Calculated properties

Calculations on ordered Mg₀.₂₅Cd₀.₇₅Se (space group I4̄2m, no. 121) with r2SCAN+rVV10 yield a lattice thermal conductivity in its best direction at 300 K by the Boltzmann equation in r2SCAN of 4.49 W/(m K).
With r2SCAN+rVV10, we obtain for Ca1 O5 Ti2 (space group Pbam, no. 55) a volume of 11.7 Å³ per atom.
Calculations on Sn2 Tb1 Zn1 (space group P4/nmm, no. 129) with r2SCAN yield a shear modulus of 38 GPa and a Young's modulus of 96 GPa.
With r2SCAN+rVV10, we obtain for wurtzite MgTe (space group P6₃mc, no. 186) a net moment of 0.00 μB per atom.
Calculations on As2 Co1 Cu2 O8 (space group P1̄, no. 2) with r2SCAN+U yield a largest atomic moment of 2.54 μB, a magnetisation of 0.00 T and a lead of parallel spins over the best other order of -17 meV per magnetic atom.
With r2SCAN, we obtain for Co1 Fe1 Zr4 (space group I422, no. 97) a mean ε2 of the transitions between bands from 800 to 2500 nm of 51.6, a mean absorption of a small sphere in water from 700 to 1350 nm of 3.7 μm² per μm³ and a mean absorption of a small sphere in water from 400 to 700 nm of 13.7 μm² per μm³.
With strained cells' levels (r2SCAN, without spin-orbit coupling), we obtain for K1 Na1 Te1 (space group Pnma, no. 62) an electrons' deformation potential of 2.3 eV.
With Boltzmann equation in r2SCAN+rVV10, we obtain for chalcopyrite CdSnAs₂ a mean width of the phonons, as a share of their frequency, in r2SCAN with dispersion forces at 300 K of 1.3 %.
With r2SCAN+U, we obtain for the (100) surface of AgNiF5 (space group C2/c) an ionization potential of 8.51 eV.
Calculations on Al2 Lu4 O9 (space group P2₁/c, no. 14) with r2SCAN0 (remark: without LO-TO splitting) yield a top optical phonon of 934 cm⁻¹.
Calculations on a (210) slab of ordered Mg₀.₂Cd₀.₈O (space group I4̄, no. 82) with r2SCAN+rVV10 yield a surface energy of 1.19 J/m².
Calculations on a (001) slab of O12 Pt2 Y5 (space group C2/m, no. 12) with r2SCAN yield a surface energy of 1.30 J/m².
With r2SCAN, we obtain for antifluorite Mg₂Ge (space group Fm3̄m, no. 225) a lattice thermal conductivity in its best direction at 300 K by the Boltzmann equation in r2SCAN of 10.14 W/(m K) and a rise in the lattice thermal conductivity in r2SCAN at 300 K with one isotope of each element of 7.0 %.
With r2SCAN, we obtain for Al3 Ga2 Ta2 Zn1 (space group P4̄m2, no. 115) a bulk modulus of 141 GPa.
With r2SCAN, we obtain for Al2 Mo3 Si4 (space group C2, no. 5) a spin polarisation of the current, negative for the minority spin of 0.00 %, a lowest plasma frequency of any direction of 1.95 eV, a highest plasma frequency of any direction of 3.51 eV, a resistivity times mean free path of 22.3 10⁻¹⁶ Ω m², a resistivity times mean free path, along the best axis of 14.4 10⁻¹⁶ Ω m² and a resistivity times mean free path, along the worst axis of 32.2 10⁻¹⁶ Ω m².
Calculations on ZnAl2GeN4 (space group I-42m) with PBEsol, with HSE06's band energies yield an acoustic phonons' share of the electrons' resistance, to the nearest 5% of 15 %, a momentum relaxation time of electrons of 150 fs, an electron mobility from full matrix elements, along the best axis of 970 cm²/(V s), a size of the Seebeck coefficient with 10¹⁸ electrons per cm³, by that model of 290 μV/K, an electrons' density-of-states mass on HSE06's bands of 0.29 mₑ and an electron mobility in the basal plane, where the crystal is tetragonal, trigonal or hexagonal of 970 cm²/(V s).
Calculations on CaSnI4 (space group C2/m) with Boltzmann equation in r2SCAN+rVV10 (remark: relaxed again to an a axis 7% shorter than its try's) yield a share of the lattice thermal conductivity that is tunnelling between modes at 300 K by the Boltzmann equation in r2SCAN of 6.43 %, a ratio of the best direction's lattice thermal conductivity to the worst's at 300 K by the Boltzmann equation in r2SCAN of 3.80, a lattice thermal conductivity in its worst direction at 300 K by the Boltzmann equation in r2SCAN of 0.39 W/(m K), a mean width of the phonons, as a share of their frequency, at 300 K by the Boltzmann equation in r2SCAN of 3.55 % and a mean lattice thermal conductivity at 300 K by the Boltzmann equation in r2SCAN of 1.02 W/(m K).
Calculations on Bi2Ge3O9 (space group P63/m) (temperature: 300, mass of: Ge, mass: 28.1) with Boltzmann equation in r2SCAN, with Ge's mass set to 28.1 yield a mean lattice thermal conductivity at 300 K by the Boltzmann equation in r2SCAN, with one element's mass changed of 1.08 W/(m K), a lattice thermal conductivity in its best direction at 300 K by the Boltzmann equation in r2SCAN, with one element's mass changed of 1.08 W/(m K), a lattice thermal conductivity in its worst direction at 300 K by the Boltzmann equation in r2SCAN, with one element's mass changed of 1.07 W/(m K), a ratio of the best direction's lattice thermal conductivity to the worst's at 300 K by the Boltzmann equation in r2SCAN, with one element's mass changed of 1.00, a mean lattice thermal conductivity with one isotope of each element at 300 K by the Boltzmann equation in r2SCAN, with one element's mass changed of 1.08 W/(m K) and a mean width of the phonons, as a share of their frequency, at 300 K by the Boltzmann equation in r2SCAN, with one element's mass changed of 6.26 %.
Calculations on BiScO4 (space group P2/c) with r2SCAN+rVV10 yield an energy of formation of -2.21 eV per atom.
Calculations on a (110) slab of Ga1 O4 V1 (space group C2/m, no. 12) with r2SCAN+U yield a surface energy of 0.42 J/m².
With r2SCAN+rVV10, we obtain for C2 Hf3 O1 (space group C2/m, no. 12) a shear modulus of 165 GPa and a Young's modulus of 401 GPa.
Calculations on a (211) slab of Mg1 P2 Sn1 (space group I4̄2d, no. 122) with r2SCAN+rVV10 yield a surface energy of 0.99 J/m².
With HSE06+D3, we obtain for In1 K1 Se2 (space group Fdd2, no. 43) a volume of 30.0 Å³ per atom. Measurements on In1 K1 Se2 (C2/c) find a volume of 31.17 Å³/atom (diffraction).
With r2SCAN with independent particles and HSE06's gap, at 589 nm, we obtain for Ba3 F12 Sc2 (space group P4/mbm, no. 127) (gap: HSE06, wavelength: 589, thickness: 500) a refractive index at 589 nm, if that lies below the direct gap of 1.555 and a birefringence at 589 nm, if that lies below the direct gap of 0.008.